{"compound": "Sc2In3AlN6", "space_group": "P2/m", "system": "Ge substituting for In (site 1 of 2), 1 in 6", "method": "r2SCAN", "unit-cell edge length a [angstrom]": 5.538, "cell parameter along the b axis [angstrom]": 3.211, "unit cell dimension c [angstrom]": 7.816, "mean dopant–neighbour distance over the 6 closest atoms [angstrom]": 2.296, "volume change per atom [%]": 0.069}
{"compound": "Sr2SnO4", "space_group": "Cmce", "system": "Ba substituting for Sr, 1 in 8", "observed": "undoped Sr2SnO4 (Cmce): optical gap 4.6 eV (roughly, at an unstated temperature, by optical absorption)", "method": "r2SCAN", "calculated widest band gap in the vicinity of the Fermi level [eV]": 3.635, "calculated electronic gap between occupied and empty levels [eV]": 3.635}